With Boltzmann equation in r²SCAN, we obtain for Cu2HgZn2Si2Te8 [P-4, tetragonal] (temperature: 300) a κl,avg (300 K, phonon BTE, r2SCAN) of 2.34 W/mK, a minimum over directions of the lattice thermal conductivity κl at room temperature from r2SCAN Boltzmann transport of 1.30 W/mK, an anisotropy factor κ_lat(max)/κ_lat(min) at room temperature from the BTE with the r2SCAN meta-GGA of 2.20, a mean relative phonon linewidth at room temperature (BTE, r2SCAN) of 1.32 % and a wave-like tunneling fraction of the lattice thermal conductivity at room temperature from the Boltzmann transport equation with r2SCAN of 3.38 %.
Calculations on Zr2Al5Si [C2/m, monoclinic] with phonons alone in r²SCAN, at 300 K yield an electronic mean free path ℓ at room temperature from r²SCAN, with any spin–orbit coupling correction included of 20.4 nm and an intrinsic (phonon-limited) resistivity ρ at room temperature of 11.62 μΩ·cm.
Calculations on CuBe2GaSe4 [I-4, tetragonal] (temperature: 300, mass of: Cu, mass: 7.0) with Boltzmann equation in PET-MAD, on a structure that the potential relaxed and DFT didn't, with Cu's mass set to 7 yield an average lattice thermal conductivity at room temperature from the Boltzmann transport equation (machine-learned potential, mass of one element changed) of 24.83 W/mK, a κL along the highest-κL direction with one element's mass modified (BTE, MLIP, 300 K) of 25.75 W/mK, a lowest directional κL at room temperature from the phonon Boltzmann transport equation using a machine-learning interatomic potential, with one element's mass modified of 23.01 W/mK, a κL,max/κL,min at room temperature with the mass of one element altered (MLIP, BTE) of 1.12, a directionally averaged lattice thermal conductivity of the isotopically pure crystal at room temperature from the Boltzmann transport equation using a machine-learned interatomic potential, with a modified mass for one element of 27.28 W/mK and a mean frequency-normalised phonon broadening at room temperature from Boltzmann transport using an ML force field with one element's atomic mass artificially changed of 0.63 %.
Calculations on HgSe [P-3m1] with r²SCAN+D4 yield a volume per atom of 28.9 Å^3/atom. In the lab, HgSe (F-43m) shows a volume of 27.98 Å³/atom (diffraction).
With r²SCAN+rVV10, we obtain for Cs2Te2 [Pbam, orthorhombic] a density ρ of 4.94 g/cm^3, an energy relative to competing phases of -43 meV atom⁻¹ and a cohesive energy per atom of 2.74 eV/atom.
Calculations on YMo(BO3)2 [R-3, rhombohedral] with DFT (r2SCAN) yield a density ρ of 4.59 g/cm^3 and a cohesive energy per atom of 6.67 eV/atom.
Calculations on Ca9Pd [P-31m, trigonal] with DFT (r2SCAN) yield a formation energy per atom of -0.16 eV/atom.
With r²SCAN, for the best-conducting or the mean polarisation, we obtain for Ca3Hf2N4 [P-3m1, trigonal] a lowest plasmon energy for the most conductive or the average polarisation of 1.66 eV.
Calculations on NbWTc2 [Fm-3m] with DFT (r2SCAN) yield a formation energy per atom of -0.20 eV/atom.
Calculations on Cu2TiTe3 [Imm2, orthorhombic] with r²SCAN+rVV10 yield a density ρ of 5.90 g/cm^3, an energy relative to competing phases of 89 meV atom⁻¹ and a cohesive energy per atom of 3.84 eV/atom.
Calculations on CdZnSb2 [Pca21] with r²SCAN+rVV10 yield a density ρ of 6.60 g/cm^3, an energy relative to competing phases of 17 meV atom⁻¹ and a cohesive energy per atom of 2.19 eV/atom.
With r²SCAN+rVV10, averaged at 300 K, we obtain for Ba3Sn2O5S2 [I213] a ⟨mh*⟩ of 3.33 mₑ.
With r²SCAN+rVV10, we obtain for the (210) InSb3O6 surface [P21/c, monoclinic] a surface energy γ of 0.56 J m⁻².
Calculations on half-Heusler ZrIrAs [F-43m, cubic] (temperature: 300, bands: hse06, carriers: holes, doping: 19) with strained cells' levels (r²SCAN, without spin-orbit coupling) yield a deformation potential constant for holes of 1.9 eV.
With DFT (r2SCAN), we obtain for BaLa4Si3O13 [P63, hexagonal] (plane: (0 0 1), along: 1 0 0) a τ_ideal of 6.3 GPa and a shear strain corresponding to the ideal shear strength of 15 %.
With DFT (r2SCAN), we obtain for CuPdTe [Pnma, orthorhombic] an RMS Fermi velocity vF,rms of 4.49 10⁵ m/s, an ωp,a of 3.58 eV, a b-axis plasma frequency of 4.43 eV and a plasma frequency for light polarized along c of 3.51 eV.